DFT results

PBEsol gives a CrB-type YGe(110) slab (Cmcm) (t_film = 11.8 Å) a density of electronic states g(E) within roughly 0.2 eV on either side of the Fermi level of 0.681 states/eV per atom.
r2SCAN+D4 gives the neutral point defect Al_Ag (site 4 of 4) in Ag2Al (Cm) (36-atom supercell) a density of electronic states g(E) within roughly 0.4 eV on either side of the Fermi level of 0.259 states/eV per atom.
HSE06 predicts that Al substituting for Zn (site 2 of 3) in CaSc2Zn9 (C2/m) (1 in 27) has a substitution energy of 0.01 eV.
optPBE-vdW gives a neutral Sb-on-Hf antisite (4-fold site) in Hf5Sb3 (Fmmm) (32-atom cell, Hf-rich) (remark: doubtful: it includes the strain energy of another functional's geometry) an energy of formation of 4.45 eV.
r2SCAN gives EuIn2Ir4Ge4 (I-42m) a net spin moment of 0.63 μ_B/atom.
MACE-MPA-0 (machine-learned potential) gives Ta5Ru6Pt (Immm) a V/N of 15.8 Å3/atom.
PET-OMAD-S (machine-learned potential) predicts that Al substituting for Zn (site 3 of 3) in Ba2PdZn4Ge3 (C222) (1 in 12) has a substitution energy of -0.37 eV.
mBEEF gives Nb2WSi6 (C222) a density of electronic states g(E) within roughly 0.4 eV on either side of the Fermi level of 0.292 states/eV per atom.
HSE06 gives an InAl4PSb4(100) slab (I-4) (t_film = 19.2 Å) an E_vac − E_CBM of 4.23 eV.
PBEsol predicts that perovskite ErCrO3 has a lattice parameter a of 5.487 angstrom, a cell parameter along the b axis of 7.453 angstrom, a c of 5.187 angstrom, a theoretical density of 8.369 g/cc, a mean NN distance of 2.009 angstrom and a closest atom–atom distance of 1.943 angstrom. In the lab, ErCrO3 (Pnma) shows a = 5.503, b = 7.504, c = 5.214 Å (powder, X-ray diffraction, on the paper's own axes).
r2SCAN+SOC gives the point defect Te_P (next to 1 Si) in ZrSiP2 (P1) (substitution level 1/14) a density of electronic states g(E) within roughly 0.4 eV on either side of the Fermi level of 0.216 states/eV per atom.
HSE06 gives the (001) surface of AuCuIn (I4/mmm) (13.6 Å film) (remark: doubtful: it includes the strain energy of another functional's geometry) a specific surface energy of 0.72 J/m2.
OFR2 gives the neutral point defect V_O (next to 1 Ca and 1 Sn) in Ba4CaSn3O12 (Im-3m) (40-atom supercell) a density of electronic states g(E) within roughly 0.4 eV on either side of the Fermi level of 0.613 states/eV per atom.
r2SCAN gives a ZrTiN(001) slab (C2/m) (t_film = 19.7 Å) a density of electronic states g(E) within roughly 0.2 eV on either side of the Fermi level of 0.794 states/eV per atom.
TM gives the neutral point defect Ir_Ni (next to 8 Al) in IrPt2Ni3Al6 (P4mm) (48-site supercell, all Δμ = 0 relative to the elemental phases) (remark: doubtful: it includes the strain energy of another functional's geometry) an energy of formation of -0.48 eV.
revTPSS gives a neutral Se-on-Te antisite (site 2 of 3) in Pb4SeTe3 (Pm) (32-atom cell, from the pure elements) (remark: doubtful: it includes the strain energy of another functional's geometry) an energy of formation of -0.23 eV.
r2SCAN predicts that Rh2AgAuP4O16 (C2/m) has a formation energy of -1.58 eV per atom.
r2SCAN predicts that the point defect Mn_Co in L10 CoPt (P4/mmm) (doped with 12.5% manganese) has a density of electronic states g(E) within roughly 0.4 eV on either side of the Fermi level of 0.749 states/eV per atom, a degree of spin polarisation around EF of -56.52 %, a total spin magnetic moment of the cell of 21.19 μB and a largest atomic spin magnetic moment of 3.834 μB.
AM05 gives the point defect Sr_Ba (next to 6 Au and 12 Pt) in Ba2Pt5Au5 (Pmmm) (substitution level 1/4) a density of electronic states g(E) within roughly 0.4 eV on either side of the Fermi level of 0.469 states/eV per atom.
PBEsol predicts that a La2FeCoCGe2(010) slab (Cm) (t_film = 8.0 Å) has a mean NN distance of 2.162 angstrom, a height difference between the highest and lowest nuclei in the film of 6.210 angstrom and a closest atom–atom distance of 1.718 angstrom.
vdW-DF3-opt1 gives a La4Y4Sc(100) slab (I4/mmm) (t_film = 10.6 Å) a workfunction of 3.14 eV.
PET-OMAD-S (machine-learned potential) gives Ti5VRh6 (Immm) a formation energy of -0.72 eV per atom.
LDA gives NaLiCuF6 (P312) a net spin moment of 0.11 μ_B/atom.
LDA gives an atomically thin sheet of ordered ZrSe0.75Te1.25 (Pm) (number of layers: 1) a calculated energy gap of 0.00 eV.
MACE-MPA-0 (machine-learned potential) gives the neutral point defect Cl_i in SnClBr (Pnma) (24-site supercell, all Δμ = 0 relative to the elemental phases) (remark: doubtful: it includes the strain energy of another functional's geometry) an energy of formation of 0.82 eV.
PBEsol gives the point defect N_C in HfTa2AlC2 (P63/mmc) (substitution level 1/16) a density of electronic states g(E) within roughly 0.4 eV on either side of the Fermi level of 0.279 states/eV per atom.
HSE06+D3 predicts that an atomically thin sheet of rhombohedral InSe (3 layers thick) has a mean NN distance of 2.640 angstrom, a vertical height h between the lowest and highest atoms of 22.36 angstrom and a mean layer spacing of 8.533 angstrom.
PBEsol gives the point defect Zn_Mg in MgSc2SnO6 (R3) (substitution level 1/4) a calculated maximum gap around the Fermi energy of 3.490 eV and a calculated energy separation between the highest filled and lowest empty states of 3.490 eV.
r2SCAN gives IrNiCuAl3 (P4mm) a V/N of 12.7 Å3/atom.
r2SCAN predicts that Br substituting for I in Rb3OI (Pm-3m) (1 in 7) has a substitution energy of -0.30 eV.
vdW-DF2 predicts that an atomically thin sheet of TiMnSe4 (C2/m) (number of layers: 1) has a density of electronic states g(E) within roughly 0.2 eV on either side of the Fermi level of 0.351 states/eV per atom, a degree of spin polarisation around EF of -36.98 % and a largest atomic spin magnetic moment of 2.700 μB.
HSE06 predicts that a neutral As vacancy (next to 2 Ga and 2 In) in In2GaAl2As5 (I-4m2) (50-atom cell) has a calculated maximum gap around the Fermi energy of 1.022 eV, a calculated energy separation between the highest filled and lowest empty states of 0.000 eV, a total spin magnetic moment of the cell of 1 μB and a largest atomic spin magnetic moment of 0.106 μB.